Computed values

DFT (LDA) gives SnSi5 (space group #156) an E_form of 0.10 eV per atom. SCAN gives LiOs2AgO6 (space group #155) (remark: doubtful: it includes the strain energy of another functional's geometry) an E_form of -1.01 eV per atom. rev-vdW-DF2 gives Zr3TaTe8 (space group P2/m) (remark: doubtful: it includes the strain energy of another functional's geometry) an E_form of -0.74 eV per atom. DFT-r2SCAN gives PbGeSiS6 (space group #3) (remark: doubtful: it includes the strain energy of another functional's geometry) an E_form of -0.18 eV per atom. rev-vdW-DF2 gives Zr2Si3C3Sn2 (space group #156) an E_form of 0.25 eV per atom. DFT-r2SCAN gives PbCd4Te5 (space group #12) an E_form of -0.43 eV per atom. DFT-r2SCAN gives BaHgS2 (space group #166) an E_form of -1.33 eV per atom. DFT (LDA) gives CuMn2BiSe4 (space group #8) (remark: doubtful: it includes the strain energy of another functional's geometry) an E_form of -0.08 eV per atom. PBEsol+D3 gives sodium magnesium fluoride (space group #221) an E_form of -3.40 eV per atom. Experimentally, NaMgF3 (Pnma) has a formation enthalpy of -1716 kJ/mol (298 K). PBE+D3(BJ) predicts that WHfS2Se2 (space group #6) has an E_form of -0.92 eV per atom. DFT-PBEsol predicts that LiAu2CuSe2 (space group #187) has an E_form of -0.11 eV per atom. DFT-PBE gives HgZnSiSe4 (space group #82) an E_form of -0.44 eV per atom. SevenNet-l3i5 (machine-learned potential) gives ZrGe5N8 (space group #166) an E_form of -0.13 eV per atom. r²SCAN+D4 gives lutetium monosilicide (space group #63) (remark: doubtful: it includes the strain energy of another functional's geometry) an E_form of -0.87 eV per atom. PBE+D3(BJ) predicts that HgZnSTe (space group #115) has an E_form of -0.40 eV per atom. PET-MAD-S 1.6 (machine-learned potential) gives BeHfSi (space group P63/mmc) an E_form of -0.68 eV per atom. MACE-MPA-0 (machine-learned potential) gives Fe5Pt2Ni4Ag (space group #25) an E_form of -0.02 eV per atom. DFT (LDA) predicts that WRuP2Cl2 (space group #187) (remark: doubtful: it includes the strain energy of another functional's geometry) has an E_form of -0.20 eV per atom. DFT-r2SCAN gives Hg3Bi2 (space group P-3m1) (remark: doubtful: it includes the strain energy of another functional's geometry) an E_form of 0.15 eV per atom. rev-vdW-DF2 predicts that Ga3SbTe6 (space group #160) has an E_form of -0.15 eV per atom. DFT-PBE predicts that Pb2SnTiO6 (space group #123) has an E_form of -1.75 eV per atom. rev-vdW-DF2 predicts that MoSeO6 (space group #31) has an E_form of -1.12 eV per atom. DFT-PBEsol gives RhCu (space group P-6m2) an E_form of 0.11 eV per atom. DFT-PBE gives ordered MgSe0.4Te0.6 (space group #8) an E_form of -1.01 eV per atom. PET-OMat-S+D3(BJ) (machine-learned potential) predicts that Zn7S5Se2 (space group #160) has an E_form of -0.80 eV per atom. DFT-PBE predicts that CsLaSn2O6 (space group #121) has an E_form of -1.95 eV per atom. DFT-PBE gives Sr4Ga2PN (space group #38) an E_form of -0.49 eV per atom. TPSS gives cadmium pyroniobate (space group #227) (remark: doubtful: it includes the strain energy of another functional's geometry) an E_form of -1.98 eV per atom. DFT (LDA) gives CsPbF3 (space group I4/mcm) (remark: doubtful: it includes the strain energy of another functional's geometry) an E_form of -2.65 eV per atom. PET-MAD-S 1.6 (machine-learned potential) predicts that Sn3ZnS2Se2 (space group #139) has an E_form of -0.40 eV per atom. PET-OMAD-S (machine-learned potential) gives In5Sb4Bi (space group #119) an E_form of -0.05 eV per atom. PET-OMat-S (machine-learned potential) predicts that Ti2RuSeS2 (space group #5) has an E_form of -0.84 eV per atom.